Simulation summary

NbCoCuAl (P4mm) by MACE-MPA-0 (machine-learned potential) => bulk modulus B_0 162 GPa
Zn₃CdO₄ (No. 215) by DFT (PBEsol) => bulk modulus B_0 135 GPa
WC-type MoC by DFT (PBEsol) => bulk modulus B_0 373 GPa
KYS2 (R-3m) by DFT (PBEsol) => bulk modulus B_0 47 GPa
ZnCa₂N₂ (No. 139) by PET-OMAD-S (machine-learned potential) => bulk modulus B_0 83 GPa
NbWHfC₃ (No. 156) by DFT (PBEsol) => bulk modulus B_0 318 GPa
Al₂CuRh (No. 123) by DFT (PBEsol) => bulk modulus B_0 167 GPa
rock-salt CsCl by DFT (PBE) => bulk modulus B_0 12 GPa [experiment: CsCl (phase not stated): bulk modulus 18.2 GPa (298 K, adiabatic, from single-crystal elastic constants, ultrasonic)]
perovskite SnBaO₃, at 20 GPa by DFT (PBE) => bulk modulus B_0 229 GPa [experiment: SnBaO3 (cubic, Pm-3m) at ambient pressure: bulk modulus 145.87 GPa (ceramic, 298 K, about 95% dense, derived from measured E and G)]
GaNi (No. 221), on the lattice of RuGa by DFT (PBEsol) => bulk modulus B_0 90 GPa
L10 CuAu by DFT (PBEsol) => bulk modulus B_0 175 GPa [experiment: CuAu (alloy, Fm-3m): bulk modulus 163 GPa ((C11+2C12)/3 from measured elastic constants)]
full-Heusler SnPd₂Lu by optB88-vdW => bulk modulus B_0 117 GPa
wurtzite BP (P63mc), at 16 GPa by DFT-LDA => bulk modulus B_0 233 GPa [experiment: BP (F-43m) at ambient pressure: bulk modulus 173 GPa]
InNaSe₂ (No. 166) by DFT (PBEsol) => bulk modulus B_0 42 GPa
defect chalcopyrite Ga₂CdTe₄ by PET-OMAD-S (machine-learned potential) => bulk modulus B_0 29 GPa
marcasite FeTe2 (Pnnm) by PET-OMAD-S (machine-learned potential) => bulk modulus B_0 103 GPa
ZnHgSSe (No. 156) by DFT-LDA => bulk modulus B_0 65 GPa
TaVC₂ (No. 187) by PET-OMat-S (machine-learned potential) => bulk modulus B_0 231 GPa
RhCu₃ (No. 221) by DFT (PBE) => bulk modulus B_0 160 GPa
smithsonite (ZnCO3) (R-3c) by DFT (PBEsol) => bulk modulus B_0 131 GPa [experiment: bulk modulus 124 GPa]
2H-SiC (P63mc), -1.5% biaxial strain in the (0001) plane by DFT (PBEsol) => bulk modulus B_0 246 GPa [experiment: unstrained SiC (phase not stated): bulk modulus 221 GPa]
AlB2-type TiB2 (P6/mmm) by PET-OMAD-S (machine-learned potential) => bulk modulus B_0 242 GPa [experiment: bulk modulus 244 GPa]
body-centered cubic Ta, at 4 GPa by DFT (PBEsol) => bulk modulus B_0 224 GPa [experiment: Ta (Im-3m) at ambient pressure: bulk modulus 190 GPa (298 K)]
chalcopyrite Ga₂PAs by DFT (PBEsol) => bulk modulus B_0 77 GPa